Simulation summary

When a (11-20)-oriented trigonal C<sub>2</sub>Si surface [P3m1] (8.8 Å film) is calculated with SCAN (remark: doubtful: it includes the strain energy of another functional's geometry), the surface formation energy is 2.34 J m⁻².

When tetragonal ordered Al<sub>0.5</sub>Ga<sub>0.5</sub>Sb [P-4m2] is calculated with LDA, the formation energy referenced to the F-43m phases of AlSb and GaSb is 3.572 meV atom⁻¹.

We ran PBE+D3(BJ) on an antimony-for-tin substitution (Sb<sub>Sn</sub>) in 2H-SnS<sub>2</sub> [P-3m1] (1 in 9) and found that its ΔE<sub>sub</sub> is 1.08 eV.

When Ti2VPt [Fm-3m] is calculated with r²SCAN, the DOS within ~0.4 eV of E<sub>F</sub> is 0.768 states/eV per atom, the spin polarization near the Fermi level is -55.88 % and the largest local magnetic moment (spin contribution) is 1.551 μB.

Experiment gives undoped S (Fddd) a band gap of 2.5 eV. When a neutral oxygen interstitial defect (O<sub>i</sub>) in trigonal S [P3<sub>1</sub>21] (24-atom cell) is calculated with HSE06@PBE, the calculated largest eigenvalue gap in the neighborhood of the Fermi level is 2.917 eV and the calculated highest occupied to lowest unoccupied eigenvalue gap is 2.917 eV.

We ran MACE-MPA-0 (machine-learned potential) on triclinic Ga<sub>4</sub>Al<sub>2</sub>AsP<sub>5</sub> [P1] and found that its formation enthalpy is -0.48 eV atom⁻¹.

When the (110) face of tetragonal CuAl<sub>3</sub> intermetallic [P4/mmm] (3.9 Å film) is calculated with EAM (force field), the surface formation energy is 1.21 J m⁻².

We ran PW91 on a neutral oxygen monovacancy (V<sub>O</sub>) (next to 2 Al) in tetragonal Pb<sub>2</sub>AlNbO<sub>6</sub> (lead aluminum niobium oxide) [P4/mmm] (30-atom cell) and found that its calculated largest eigenvalue gap in the neighborhood of the Fermi level is 1.266 eV and its calculated highest occupied to lowest unoccupied eigenvalue gap is 0.000 eV.

When the (10-10) face of hexagonal Na<sub>2</sub>MgSn intermetallic [P6<sub>3</sub>/mmc] (4.3 Å film) is calculated with PBEsol, the surface formation energy is 0.52 J m⁻².

When a (100)-oriented orthorhombic Si<sub>2</sub>CN<sub>4</sub> surface [Aea2] (5.5 Å film) is calculated with LDA, the VBM depth below vacuum is 6.67 eV.

When a (001)-oriented β-WB surface (10.9 Å film) is calculated with WC (remark: doubtful: it includes the strain energy of another functional's geometry), the surface formation energy is 3.73 J m⁻².

We ran r²SCAN+rVV10 on hexagonal WAs (tungsten arsenide) [P6<sub>3</sub>mc] and found that its calculated band gap E<sub>g</sub> is 0.00 eV.

When a neutral sulfur monovacancy (V<sub>S</sub>) in hexagonal CdS (36-atom cell, S-rich) is calculated with r²SCAN (remark: doubtful: it includes the strain energy of another functional's geometry), the ΔE<sub>f</sub> is 2.69 eV.

When the (10-10) face of rhombohedral LiAgF<sub>2</sub> (lithium silver fluoride) [R-3m] (5.1 Å film) is calculated with revPBE+D3(BJ) (remark: doubtful: it includes the strain energy of another functional's geometry), the surface formation energy is 0.77 J m⁻².

When a (11-20)-oriented trigonal Zn<sub>3</sub>SSe<sub>2</sub> surface [P3m1] (4.0 Å film) is calculated with PBE+D4, the CBM depth below vacuum is 3.38 eV.

We ran PBE on orthorhombic ordered In<sub>1.5</sub>Ga<sub>0.5</sub>NAs [Cmm2] and found that its unit cell dimension a is 7.573 Å, its lattice parameter b is 7.863 Å, its unit-cell edge length c is 5.554 Å, its density is 5.946 g/cm^3, its mean nearest-neighbor separation is 2.236 Å and its avg. distance from In to its 2 NNs is 2.280 Å.

When a neutral zinc monovacancy (V<sub>Zn</sub>) (next to 2 Se and 2 Te) in tetragonal Zn<sub>3</sub>SeTe<sub>2</sub> [I-4m2] (30-atom cell) is calculated with PBEsol, the calculated largest eigenvalue gap in the neighborhood of the Fermi level is 1.108 eV and the calculated highest occupied to lowest unoccupied eigenvalue gap is 0.000 eV.

When a 2D sheet of rhombohedral ordered In<sub>0.5</sub>Ga<sub>0.5</sub>Se [R3m] (1 layer) is calculated with LDA, the formation enthalpy is -0.47 eV atom⁻¹.

Experiment gives bulk ScPO4 (I41/amd) an optical gap of 7.0 eV (single crystal, excitonic). We ran PBEsol on the (110) face of pretulite (ScPO<sub>4</sub>) (9.3 Å film) and found that its calculated band gap E<sub>g</sub> is 4.28 eV.

We ran PBEsol on a sheet of TaSnS2Se2 [P2/m] (2 layers) and found that its DOS within ~0.2 eV of E<sub>F</sub> is 0.382 states/eV per atom.

When TiSi (Pnma) is measured, the formation enthalpy is -159 kJ/mol. We ran PBE on B27 TiSi (remark: doubtful: it includes the strain energy of another functional's geometry) and found that its formation enthalpy is -0.76 eV atom⁻¹.

When a (100)-oriented t-ZrO<sub>2</sub> surface (8.9 Å film) is calculated with LDA, the mean nearest-neighbor separation is 2.050 Å, the separation of the film's two opposite outermost atomic planes is 7.235 Å and the shortest nearest-neighbor distance is 2.004 Å.

We ran r²SCAN on a (100)-oriented orthorhombic ordered In<sub>0.8</sub>Ga<sub>0.2</sub>P<sub>0.4</sub>As<sub>0.6</sub> surface [Imm2] (8.5 Å film) and found that its calculated lowest direct bandgap is 1.198 eV.

We ran PBEsol on a bismuth-for-tin substitution (Bi<sub>Sn</sub>) in rhombohedral ordered Sn<sub>0.75</sub>Si<sub>0.25</sub>O<sub>2</sub> [R-3] (1 in 6) and found that its unit cell dimension a is 6.937 Å, its unit-cell edge length c is 8.933 Å, its average bond length at the dopant site (6 nearest neighbors) is 2.240 Å and its volume change per atom is 3.439 %.